First-principles data

DFT-r2SCAN gives MnCo5Ga4 (P4/mmm, #123) a shear modulus of 92 GPa and a Young's modulus of 236 GPa.
r2SCAN+U gives Mn2V3O8 (C2/m, #12) a shear modulus of 48 GPa and a Young's modulus of 131 GPa.
r2SCAN+U predicts that Cs2V5O13 (I4mm, #107) has a shear modulus of 17 GPa and a Young's modulus of 39 GPa.
DFT-r2SCAN predicts that Hg2CdTe2Se (Cmc2_1, #36) has a shear modulus of 14 GPa and a Young's modulus of 37 GPa.
DFT-r2SCAN gives ZrTa2N (P4/nmm, #129) a shear modulus of 81 GPa and a Young's modulus of 216 GPa.
DFT-r2SCAN gives TiVGaC (P63mc) a shear modulus of 121 GPa and a Young's modulus of 293.7 GPa.
DFT-r2SCAN predicts that Pd3Se2 (R32, #155) has a shear modulus of 33 GPa and a Young's modulus of 89 GPa.
DFT-r2SCAN gives Ba3Al3N5 (P-1, #2) a shear modulus of 47 GPa and a Young's modulus of 121 GPa.
DFT-r2SCAN predicts that ZrTi2N3 (Immm) has a shear modulus of 172.2 GPa and a Young's modulus of 427 GPa.
DFT-r2SCAN gives Y3Fe (Pnma, #62) (NSP calculation) a shear modulus of 23.7 GPa and a Young's modulus of 62.4 GPa.
DFT-r2SCAN gives Sr4Zn3Si (Pmm2, #25) a shear modulus of 16 GPa and a Young's modulus of 40 GPa.
r2SCAN+rVV10 gives (C4H6O4)(CH4ON2) (C2/c, #15) a shear modulus of 8 GPa and a Young's modulus of 22 GPa.
DFT-r2SCAN predicts that CdIn2SnAs4 (I-42m) has a shear modulus of 27 GPa and a Young's modulus of 70 GPa.
r2SCAN+rVV10 gives diaspore (AlO(OH)) (Pnma) a shear modulus of 124 GPa and a Young's modulus of 296 GPa. As measured, it has a shear modulus of 117.2 GPa (by Brillouin spectroscopy, on a single crystal).
DFT-r2SCAN gives CaZnSi (P6_3/mmc, #194) a shear modulus of 49.5 GPa and a Young's modulus of 117 GPa.
DFT-r2SCAN predicts that HfV2H4 (I4_1/a, #88) has a shear modulus of 75 GPa and a Young's modulus of 197 GPa.
r2SCAN+U gives ScV2O6 (Cm, #8) a shear modulus of 36 GPa and a Young's modulus of 100 GPa.
r2SCAN+rVV10 gives Cu3SiTe4 (I-42m) a shear modulus of 22 GPa and a Young's modulus of 59 GPa.
DFT-r2SCAN predicts that Ba3WN4 (Pbca, #61) has a shear modulus of 21 GPa and a Young's modulus of 56 GPa.
r2SCAN+rVV10 predicts that NaZn2GaTe4 (I-42m) has a shear modulus of 13 GPa and a Young's modulus of 34 GPa.
r2SCAN+U gives Cu7Mn11O24 (P1, #1) a shear modulus of 58 GPa and a Young's modulus of 157 GPa.
DFT-r2SCAN gives MgTaN2 (I4_1/amd, #141) a shear modulus of 192 GPa and a Young's modulus of 464 GPa.
DFT-r2SCAN gives Nb2Pd3 (I4/mmm, #139) a shear modulus of 70 GPa and a Young's modulus of 188 GPa.
r2SCAN+rVV10 predicts that Ba2HOI (Cmme) has a shear modulus of 14 GPa and a Young's modulus of 36 GPa.
DFT-r2SCAN gives TiNb3N4 (Pm-3m, #221) a shear modulus of 147.5 GPa and a Young's modulus of 383 GPa.
DFT-r2SCAN predicts that Ba3Sr4O7 (Immm, #71) has a shear modulus of 46 GPa and a Young's modulus of 116 GPa.
DFT-r2SCAN gives ErRuGa3 (Pm-3m, #221) a shear modulus of 66 GPa and a Young's modulus of 168 GPa.
DFT-r2SCAN predicts that ScNi5 (P6/mmm, #191) has a shear modulus of 86 GPa and a Young's modulus of 222 GPa.
DFT-r2SCAN predicts that Li3MnNb4O12 (P1, #1) has a shear modulus of 80 GPa and a Young's modulus of 201 GPa.
DFT-r2SCAN predicts that Ti5NbO12 (C2/m, #12) has a shear modulus of 112 GPa and a Young's modulus of 288 GPa.
r2SCAN+U+rVV10 gives Ti2SnO6 (P4_2/mnm, #136) a shear modulus of 111 GPa and a Young's modulus of 286 GPa.
DFT-r2SCAN predicts that zinc-blende GaSb (F-43m) has a shear modulus of 35 GPa and a Young's modulus of 85.7 GPa. Measurements on it find a shear modulus of 34 GPa (polycrystal, 298 K) and a Young's modulus of 88 GPa (zincblende, isotropic polycrystal average).